Simulation summary

Task: estimate the hybrid DFT (HSE06) result for the (0001) surface of hexagonal Bi1 Co3 La3 in P6₃/m (8.5 Å slab) (remark: doubtful: it includes the strain energy of another functional's geometry).
Answer: surface formation energy 1.5 J/m^2

Q: What does hybrid DFT (HSE06) give for the (110) surface of cubic Cr1 Mo1 in Pm3̄m (6.3 Å slab)?
A: The electronic density of states near the Fermi level (within about 0.2 eV) is 0.784 states/eV per atom.

Q: What does HISS give for the (110) surface of TaPt2Si3 in Pmc21 (10.0 Å film) (remark: doubtful: it includes the strain energy of another functional's geometry)?
A: The surface formation energy is 2.1 J/m^2.

Q: What does HISS give for Ga substituting for In in MnAu5In in P4/mmm (1 in 4)?
A: The electronic density of states near the Fermi level (within about 0.4 eV) is 0.265 states/eV per atom, the spin polarisation of the electronic states near the Fermi level is -8.64 %, the net magnetic moment of the simulation cell (spin only) is 19.37 μB and the largest on-site spin moment is 4.695 μB.

Q: What does vdW-DF-cx give for a P_{O} center (site 3 of 3) in orthorhombic Ag1 Au1 Ba4 O6 in Cmcm (1 of 12 replaced)?
A: The theoretical energy gap between occupied and unoccupied states is 0.000 eV.

Q: What does DFT (r2SCAN) give for the (101) surface of tetragonal Ba2 Bi3 O2 Sr4 in I4/mmm (9.9 Å slab) (remark: doubtful: it includes the strain energy of another functional's geometry)?
A: The surface formation energy is 0.6 J/m^2.

Q: What does sX-LDA give for the (001) surface of monoclinic Br2 Cs1 In1 in C2/c (13.3 Å slab)?
A: The theoretical bandgap energy is 2.8 eV.

Q: What does vdW-DF-cx give for SrPd2Bi2 in P-1?
A: The electronic density of states near the Fermi level (within about 0.4 eV) is 0.479 states/eV per atom.

Measurements on Cs1 Ga1 S3 (P21/c) find an optical gap of 2.78 eV (at an unstated temperature, by diffuse reflectance spectroscopy, on a powder).
Task: estimate the GW (G₀W₀@r2SCAN) result for a Sn_{Ga} center in monoclinic Cs1 Ga1 S3 in P2₁/c (1 of 8 replaced) (remark: doubtful).
Answer: theoretical largest Eg near the Fermi energy 1.824 eV

Task: estimate the DFT (r2SCAN) result for a Ni_{Zn} center (next to 4 Ag and 8 Zn) in tetragonal Ag4 Zn5 in I4/mmm (1 of 15 replaced).
Answer: ΔE_sub 0.2 eV

Q: What does DFT-PBEsol give for a Sr_{Ca} center in orthorhombic Ca1 Cu2 O3 in Pmmn (1 of 8 replaced)?
A: The ΔE_sub is 0.3 eV.

Task: estimate the OFR2 result for CrTi2MoN4 in P3m1 (remark: doubtful: it includes the strain energy of another functional's geometry).
Answer: formation enthalpy -1.1 eV per atom

Task: estimate the DFT-PBEsol result for the (100) surface of tetragonal Au2 La1 Zn2 in I4/mmm (4.1 Å slab).
Answer: theoretical bandgap energy 0.0 eV

Task: estimate the DFT (r2SCAN) result for the (110) surface of tetragonal Mn1 Sn4 Te5 in I4 (13.8 Å slab) (remark: not the ground state).
Answer: electron affinity χ 3.8 eV

Q: What does hybrid DFT (HSE06) give for the (100) surface of tetragonal Ga3 La1 Ni1 in I4̄m2 (6.3 Å slab)?
A: The E_vac − EF is 3.6 eV.

Q: What does DFT-PBEsol give for rhombohedral Al1 Nb2 Ru4 Ti1 in R3̄m?
A: The electronic density of states near the Fermi level (within about 0.4 eV) is 0.543 states/eV per atom.

Q: What does DFT-PBEsol give for a W_{Ca} center in cubic antiperovskite Ca₃GeO (1 of 24 replaced) (remark: doubtful: the moment doesn't fit the electron count, so bands are partly filled on this k-mesh)?
A: The theoretical energy gap between occupied and unoccupied states is 0.000 eV.

Q: What does r2SCAN+D3(BJ) give for a neutral Sb_{Te} center in rhombohedral S1 Sb4 Te2 in R3̄m (28-atom supercell, referenced to the pure elements)?
A: The energy of formation is 0.4 eV.

Task: estimate the PBEsol+SOC result for the (110) surface of CrMnIrSi in F-43m (4.1 Å film).
Answer: electronic density of states near the Fermi level (within about 0.2 eV) 1.032 states/eV per atom, largest on-site spin moment 3.760 μB and magnitude of the largest atomic orbital magnetic moment 0.032 μB

Q: What does DFT (r2SCAN) give for a neutral Cu_{Ni} center (next to 6 Cu and 6 Ni) in tetragonal Cu4 Ni5 in I4/mmm (supercell of 27 atoms, under nickel-rich conditions)?
A: The energy of formation is -0.2 eV.

Task: estimate the DFT (r2SCAN) result for monoclinic In5 Pt11 in P2/m.
Answer: electronic density of states near the Fermi level (within about 0.4 eV) 0.416 states/eV per atom

Task: estimate the DFT-PBEsol result for a neutral Zr_{Pb} center in tetragonal O2 Pb1 Zr2 in I4/mmm (25-atom simulation cell) (remark: doubtful: the average over energy may be far from the value at the Fermi level itself, and can even change the other way).
Answer: electronic density of states near the Fermi level (within about 0.4 eV) 0.490 states/eV per atom

Q: What does CAM-B3LYP give for a Se_{Br} center (site 1 of 3) in orthorhombic Br3 Cu1 K2 in Pnma (1 of 24 replaced)?
A: The net magnetic moment of the simulation cell (spin only) is 1 μB and the largest on-site spin moment is 0.440 μB.

Q: What does vdW-DF3-opt1 give for a Ti_{Zr} center in rhombohedral Be17 Zr2 in R3̄m (1 of 4 replaced) (remark: doubtful: it includes the strain energy of another functional's geometry)?
A: The ΔE_sub is 0.5 eV.

Task: estimate the hybrid DFT (HSE06) result for the (001) surface of wolframite-type magnesium molybdate in P2/c (7.3 Å slab).
Answer: electron affinity χ 4.2 eV

Q: What does DFT-PBEsol give for the (010) surface of monoclinic Au1 Ga1 S2 in Cc (16.8 Å slab)?
A: The ionization potential is 5.6 eV.

Task: estimate the DFT (LDA) result for the (100) surface of orthorhombic Ag1 Fr1 S1 in Cmcm (10.7 Å slab).
Answer: theoretical bandgap energy 1.5 eV

Q: What does hybrid DFT (HSE06) give for the (112̄0) surface of trigonal O6 U1 V2 in P3̄1m (9.9 Å slab)?
A: The ionization potential is 5.2 eV.

Task: estimate the r2SCAN+SOC result for tetragonal Sb4 Ta5 in I4/m.
Answer: electronic density of states near the Fermi level (within about 0.4 eV) 0.369 states/eV per atom

Q: What does DFT-PBEsol give for trigonal Ag2 Au7 in P3̄1m (remark: doubtful)?
A: The electronic density of states near the Fermi level (within about 0.4 eV) is 0.332 states/eV per atom.

Q: What does DFT (r2SCAN) give for trigonal Ag1 S2 Y1 in P3m1?
A: The electron effective mass is 0.93 m0.

Task: estimate the DFT (r2SCAN) result for hexagonal O1 S2 W1 in P6/mmm (remark: doubtful: the cell and its end members may not have kept one structure).
Answer: E_mix (ref. WO₃ and WS₃, both P6/mmm) -10.85 meV per atom